When Hg2MgS3 in Cmc2_1, #36 is calculated with r²SCAN, the lowest q = 0 optical phonon frequency ν_opt (minus sign if imaginary) is 26.04 cm⁻¹, the mean phonon thermal conductivity κph at a temperature of 300 K is 0.820 W m-1 K-1 and the direction-averaged lattice contribution to the thermal conductivity at 300 K with every element isotopically pure is 0.826 W m-1 K-1.
When CuSr2Zn in Amm2, #38 (on the lattice of Sr2IrZn) is calculated with SCAN, the calculated bandgap energy is 0.00 eV.
When Cd3O8Zn in R-3, #148 is calculated with GGA-PBEsol, the mh* (harmonic average over directions) is 1.120 m_0, the Voigt–Reuss–Hill shear modulus is 42.82 GPa, the Young's modulus (Voigt–Reuss–Hill average) is 115.6 GPa, the largest normal-mode wavenumber at the simulation cell's Brillouin-zone center is 885.1 cm⁻¹, the enthalpy of mixing ΔH_mix from the Pa-3 end members ZnO2 and CdO2 is 19.29 meV/atom and the Poisson's ratio νH in the Hill approximation is 0.349.
We ran PET-OMAD-S (machine-learned potential) on Al3AsPSb in P3m1, #156 (remark: without LO-TO splitting) and found that its highest optical phonon frequency at Γ is 430 cm⁻¹.
We ran GGA-PBEsol on CGe3Si3Ta in Pmm2, #25 and found that its volume is 18.8 Å³/atom.
When HNaTeZn in R-3m, #166 is calculated with r²SCAN+D4, the volume is 21.3 Å³/atom.
When B4Ta3 in Immm, #71 is calculated with GGA-PBEsol, the volume is 10.2 Å³/atom. In experiments on it, the volume is 10.30 Å³/atom (diffraction).
We ran r²SCAN on AgCs2F6Rh in Fm-3m, #225 and found that its low-frequency dielectric constant is 6.7.
We ran PET-OMat-S (machine-learned potential) on Mn3HgSe2Te2 in P3m1 (remark: not the ground state) and found that its ΔHf is -0.21 eV/atom.
We ran GGA-PBEsol on Mg3N2 in R-3c (+1% uniaxial strain along [0001], other dimensions held) and found that its strain-induced change in total energy is 0.681 meV/atom and its uniaxial normal stress (compression negative) is 1.946 GPa.
We ran HSE on InPd3 in Pm-3m, #221 and found that its volume is 16.0 Å³/atom.
When Al4Pt4TaV3 in P-43m, #215 is calculated with HSE, the density ρ is 9.960 g cm⁻³, the mean nearest-neighbor separation is 2.536 Å, the lattice parameter along the a axis is 5.884 Å, the mean nearest-neighbour (NN) distance of tantalum for a coordination number of 4 is 2.583 Å and the mean nearest-neighbour (NN) distance of vanadium for a coordination number of 4 is 2.536 Å.
We ran vdW-DF-cx on Ag2LaSn2Sr in P-3m1, #164 and found that its volume is 26.7 Å³/atom.
When Be3HgS3Se in P3m1, #156 is calculated with BLYP+U (remark: doubtful), the low-frequency dielectric constant is 11.3.
When ferric arsenate (FeAsO4) in I4_1md, #109 is calculated with PET-OMat-S (machine-learned potential), the volume is 9.9 Å³/atom. When FeAsO4 (P21/c) is measured, the volume is 12.36 Å³/atom (diffraction).
We ran GGA-PBEsol on Co5Ni in P4/mmm, #123 and found that its aggregate shear-wave velocity VS is 3.575 km s⁻¹ and its Debye temperature (elastic) is 543.4 K.
When As3In4N in P3m1, #156 (at 4.5 GPa) is calculated with r²SCAN, the lattice parameter along the a axis is 4.036 Å, the c-axis length is 13.37 Å, the density ρ is 6.147 g cm⁻³, the mean nearest-neighbor separation is 2.419 Å, the d_min(In–first shell) is 2.143 Å and the longest In–neighbour distance in the first coordination sphere is 2.594 Å.
When Mg2LuZn4 in I4/mmm is calculated with WC, the N(E) within ~0.2 eV of EF is 0.334 states/eV per atom.
We ran r²SCAN on Cl2ILi in P6_3/mmc, #194 (remark: without LO-TO splitting) and found that its highest optical phonon frequency at Γ is 298 cm⁻¹.
We ran GGA-PBEsol on CuW in P-1, #2 and found that its electron-phonon resistivity at 300 K is 20.7 μΩ-cm.
When CoGe2IrLu in I-4m2, #119 is calculated with HSE, the N(E) within ~0.2 eV of EF is 0.224 states/eV per atom, the Voigt–Reuss–Hill shear modulus is 85.51 GPa, the Young's modulus (Voigt–Reuss–Hill average) is 217.5 GPa, the elastic modulus C11 is 254.7 GPa, the elastic modulus C12 is 106.8 GPa and the elastic modulus C13 is 107.5 GPa.
We ran r²SCAN+rVV10 on Mg6O8Pb in Fm-3m, #225 and found that its electron effective mass m* is 0.37 m_0.
When Cd2MgO6W in R3, #146 is calculated with HSE, the calculated bandgap energy is 4.01 eV.
When Ag2CoInPd in P3m1, #156 (+1.6% biaxial strain in the (0001) plane) is calculated with DFT-LDA, the N(E) within ~0.2 eV of EF is 1.365 states/eV per atom, the spin polarization P close to the Fermi level is -72.72 % and the largest single-site spin moment (m_max) is 1.725 μ_B.